Formula & Space group & Case & Method & Remark & Result & measured \\
\hline
Gd2HfN3 & P-3m1 & - & r²SCAN & - & E_form -1.9 eV atom⁻¹ & - \\
AgAlSnTe4 & I-4 & (101)-oriented surface & r²SCAN+rVV10 & - & γ_surf 0.5 J m-2 & - \\
Co2FeGa3 & P4/mmm & - & r²SCAN & - & average energy of a set of vacancies 0.25 eV & - \\
Co4Fe3Ge2 & P-3m1 & (01-13)-oriented surface & r²SCAN & - & electron work function 4.7 eV & - \\
FeIr7 & Fm-3m & - & r²SCAN & - & bulk modulus K 345 GPa & - \\
MgPdZn2 & Fm-3m & - & r²SCAN & - & magnetic moment 0.0 μB per atom & - \\
NaNb6Te8 & P-3 & - & r²SCAN+rVV10 & - & bulk modulus K 71 GPa & - \\
CN2Sc6 & C2/m & (100)-oriented surface & the study of a molecule's splitting in DFT (r²SCAN, on a path from the gas that only a learned potential relaxed) & on (100) & r2SCAN H2(g) dissociative chemisorption barrier 0 eV & - \\
Ca14HgZnO16 & P4/mmm & - & HSE06 & - & calculated E_gap 2.8 eV & - \\
Co2NiV & P4/mmm & (111)-oriented surface & r²SCAN & - & adsorption energy of intact H2S (r²SCAN) -0.68 eV & - \\
Cs2O4W & Pnma & - & r²SCAN & - & E_form -2.4 eV atom⁻¹ & - \\
B3Ir2 & P63/mmc & - & r²SCAN & - & volumetric mass density 13.63 g/cc; energy relative to the most stable decomposition products 64 meV atom⁻¹; cohesive energy (E_coh) 6.71 eV atom⁻¹; total density of states (TDOS) at EF 0.21 per eV per atom & - \\
N2S3O & Cc & - & the study of doping limits (r²SCAN+rVV10, against HSE06's band edges) & - & n-type doping limit (E_CBM − EF) 0.64 eV; p-type doping limit above the VBM 1.06 eV & - \\
LiMgSbO4 & Imma & - & HSE06 & - & calculated E_gap 4.5 eV & - \\
Ag3Sn3Se8 & R-3m & - & r²SCAN+rVV10 & - & volumetric mass density 6.13 g/cc; energy relative to the most stable decomposition products 32 meV atom⁻¹; cohesive energy (E_coh) 3.26 eV atom⁻¹; total density of states (TDOS) at EF 0.46 per eV per atom & - \\
Zn2InPN4 & Pmn21 & - & r²SCAN+rVV10 & - & modulus of elasticity in shear 88 GPa; Young's modulus 228 GPa & - \\
LaPO4 & P21/c & start: r²SCAN & G0W0 from r²SCAN & - & smallest direct energy gap from single-shot GW with r²SCAN orbitals and eigenvalues 9.22 eV; offset of the smallest direct gap above the band gap in G0W0 starting from r2SCAN 0.12 eV & optical gap = 8.0 eV (host exciton creation energy near 10 K) \\
HfN4Ti3 & Pm-3m & neutral nitrogen monovacancy, under nitrogen-rich conditions & r²SCAN & - & ΔEf 2.8 eV & - \\
Ba6CeO8 & Fm-3m & - & r²SCAN+rVV10 & - & magnetic moment 0.0 μB per atom & - \\
Pd5Ga2 & Pnma & - & r²SCAN & - & magnetic moment 0.0 μB per atom & - \\
Be2CdS3 & Fdd2 & - & r²SCAN+rVV10 & - & energy of the next band above the CBM at the same k-point, relative to the CBM 0.26 eV; minimum VB1–VB2 splitting over states near the VBM 0.00 eV; hole effective mass in the lightest direction 0.49 m₀; mh* along the heaviest direction 4.97 m₀; energy separation between the VBM and the opposite-spin valence band edge 0.00 eV; splitting between the top two valence bands at the VBM 0.05 eV & - \\
BW2 & I4/mcm & (001)-oriented surface & RPBE & - & ΔE_O (RPBE) -1.71 eV; ΔE_N (RPBE) -1.78 eV; DFT-RPBE ΔΔE_ads(N − O) -0.071 eV & - \\
KMnPO4·H2O & Pmn21 & (011)-oriented surface & r²SCAN+U+rVV10 & may be polar & γ_surf 0.6 J m-2 & - \\
Cu2HgSSe3Sn & Cm & - & the study of doping limits (r²SCAN, against HSE06's band edges) & - & n-type doping limit (E_CBM − EF) -0.19 eV; p-type doping limit above the VBM 0.13 eV & - \\
Ga3Nb2Ti3 & P63/mcm & (21-31)-oriented surface & r²SCAN & - & γ_surf 2.2 J m-2 & - \\
Ca5Ta4O15 & P-3c1 & - & HSE06 & - & calculated E_gap 4.9 eV & - \\
Heusler Co2FeGe & Fm-3m & (110) surface & r²SCAN & on (110), next to Co and Fe & dissociative chemisorption energy of H2O with fragments on neighbouring sites at the r²SCAN level -0.82 eV & - \\
Fe8Al2Si & C2/m & (51-1) surface & RPBE & on (51−1), next to Fe & DFT-RPBE H2O dissociation barrier starting from the gas-phase molecule 0.44 eV; RPBE energy barrier for H2O dissociation from the molecularly adsorbed state 0.67 eV; transition-state energy ETS for dissociative adsorption of H2O with the RPBE functional 0.44 eV; RPBE energy of H2O fragments coadsorbed on neighboring sites -1.16 eV & - \\
In2MgTe4 & I-4 & (100)-oriented surface & r²SCAN+rVV10 & about 0.7 eV less on a face of like energy & depth of the conduction band minimum below the vacuum level in semilocal DFT 4.43 eV; ionization energy (IE) calculated with a semilocal XC functional 6.12 eV & - \\
NiSTl & P21/c & - & HSE06 with spin-orbit coupling & - & HSE06 direct–fundamental gap difference including SOC 0.20 eV; SOC-induced band gap narrowing (HSE06) 0.05 eV & - \\
BaO3Pb & Imma & - & HSE06 & - & calculated minimum direct energy gap 0.53 eV & - \\
Bi3NaSe5 & C2/m & - & r²SCAN+rVV10 & - & calculated minimum direct energy gap 1.13 eV & - \\